crystal, symmetry, system, method, remark, result, experimental value
rutile TiO2, -, "substitutional Hf impurity at the Ti site, substitution level 1/8", SCAN, -, calculated largest energy gap near the Fermi level 2.252 eV; calculated energy gap between occupied and unoccupied states 2.252 eV, "undoped TiO2 (rutile, P42/mnm): band gap 3.03 eV"
4H-SiC, -, "neutral C-site vacancy (site 2 of 2), -0.75% biaxial strain in the (0001) plane, 32-atom supercell", PBE, -, calculated largest energy gap near the Fermi level 0.585 eV; calculated energy gap between occupied and unoccupied states 0.000 eV, "undoped SiC (4H, P63mc): band gap 3.3 eV (indirect)"
ScAlTa2O8, Imm2, -, PBEsol, -, calculated largest energy gap near the Fermi level 2.678 eV; calculated energy gap between occupied and unoccupied states 2.678 eV, -
antifluorite Li2Se, Fm-3m, -, HSE06, -, calculated largest energy gap near the Fermi level 3.841 eV; calculated energy gap between occupied and unoccupied states 3.841 eV, -
orthorhombic NaAlI4, "Pnma, No. 62", -, r2SCAN, -, calculated largest energy gap near the Fermi level 4.119 eV; calculated energy gap between occupied and unoccupied states 4.119 eV, -
tetragonal Cu2GaAlSe4, "I-4, No. 82", "substitutional As impurity at the Se site, substitution level 1/16", LDA, -, calculated largest energy gap near the Fermi level 0.556 eV; calculated energy gap between occupied and unoccupied states 0.000 eV, "undoped CuAl0.5Ga0.5Se2 (alloy): band gap 2.21 eV (single crystal, 10 K, from A exciton series, wavelength-modulated reflectivity)"
monoclinic In2Si2O7, "C2/m, No. 12", -, HSE06@PBE, -, calculated largest energy gap near the Fermi level 4.696 eV; calculated energy gap between occupied and unoccupied states 4.696 eV, -
wurtzite AlN, "P63mc, No. 186", "substitutional Sc impurity at the Al site, substitution level 1/18", LDA, -, calculated largest energy gap near the Fermi level 4.196 eV; calculated energy gap between occupied and unoccupied states 4.196 eV, "undoped AlN (2H, P63mc): band gap 6.05 eV (direct)"
W3MoSSe7, P3m1, "neutral Se vacancy (site 7 of 7), 36-atom cell", HSE06@PBE, -, calculated largest energy gap near the Fermi level 1.125 eV; calculated energy gap between occupied and unoccupied states 1.125 eV, -
willemite-II Si3N4, -, "neutral Si on the N site, 28 atoms per supercell", HSE06@PBE, -, calculated largest energy gap near the Fermi level 2.051 eV; calculated energy gap between occupied and unoccupied states 1.224 eV; net spin magnetic moment per cell 1 Bohr magnetons; largest local spin magnetic moment μ_spin 0.233 Bohr magnetons, undoped Si3N4 (amorphous): band gap 5.0 eV (approximate value)
layered Li2MnO3, -, "substitutional F impurity at the O site (site 2 of 2), substitution level 1/18", PBEsol, -, calculated largest energy gap near the Fermi level 1.048 eV; calculated energy gap between occupied and unoccupied states 0.256 eV, "undoped Li2MnO3 (C2/m): optical gap 2.03 eV (roughly, at an unstated temperature, from the optical absorption edge)"
rhombohedral Cd5Zn2SSe6, "R3m, No. 160", "neutral Cd-site vacancy (site 5 of 5), 42 atoms per supercell", r2SCAN+D3(BJ)-ATM, -, calculated largest energy gap near the Fermi level 0.968 eV; calculated energy gap between occupied and unoccupied states 0.000 eV, -
tetragonal HfZr2TiO8, "I-4, No. 82", "neutral O-site vacancy (3-fold site), 24 atoms per supercell", HSEsol, -, calculated largest energy gap near the Fermi level 2.984 eV; calculated energy gap between occupied and unoccupied states 1.346 eV, -
LiSnCl3, R3c, "Mg substituting for Li, 1 in 6", PBE, -, calculated largest energy gap near the Fermi level 2.430 eV; calculated energy gap between occupied and unoccupied states 0.625 eV, -
trigonal Ga3Al5P8, "P3m1, No. 156", -, HSE03, -, calculated largest energy gap near the Fermi level 2.216 eV; calculated energy gap between occupied and unoccupied states 2.216 eV, -
spinel Ge3N4, -, -, PBEsol0, -, calculated largest energy gap near the Fermi level 4.040 eV; calculated energy gap between occupied and unoccupied states 4.040 eV, -
monoclinic GaAl3P2As2, "Pm, No. 6", -, PBE+D3, -, calculated largest energy gap near the Fermi level 1.490 eV; calculated energy gap between occupied and unoccupied states 1.490 eV, -
Cd3Hg3S2Se4, P3m1, -, PBE0, -, calculated largest energy gap near the Fermi level 1.146 eV; calculated energy gap between occupied and unoccupied states 1.146 eV, -
trigonal Mo2S3Se, "P3m1, No. 156", "substitutional As impurity at the S site (site 3 of 3), substitution level 1/12", r2SCAN, -, calculated largest energy gap near the Fermi level 0.593 eV; calculated energy gap between occupied and unoccupied states 0.000 eV, "Mo2S3Se (alloy, P63/mmc): optical gap 1.79 eV (1 layer, photoluminescence)"
ilmenite-type ZnSiO3, "R-3, No. 148", "neutral Zn on the Si site, 40 atoms per supercell", r2SCAN, -, calculated largest energy gap near the Fermi level 4.019 eV; calculated energy gap between occupied and unoccupied states 0.511 eV, -
triclinic K2WO4, "P-1, No. 2", -, PBE, -, calculated largest energy gap near the Fermi level 4.667 eV; calculated energy gap between occupied and unoccupied states 4.667 eV, -
rock-salt RbH, -, "neutral Rb-site vacancy, 32 atoms per supercell", LDA, "doubtful: the moment doesn't fit the electron count, so bands are partly filled on this k-mesh", calculated largest energy gap near the Fermi level 2.332 eV; calculated energy gap between occupied and unoccupied states 0.000 eV, "undoped RbH (Fm-3m): band gap 4.91 eV (powder, optical transmission)"
wurtzite CdSe, "P63mc, No. 186", -, PBE, -, calculated largest energy gap near the Fermi level 0.837 eV; calculated energy gap between occupied and unoccupied states 0.837 eV, band gap 1.7 eV (hexagonal)
ZnSiN2, R-3m, -, r2SCAN, -, calculated largest energy gap near the Fermi level 2.880 eV; calculated energy gap between occupied and unoccupied states 2.880 eV, -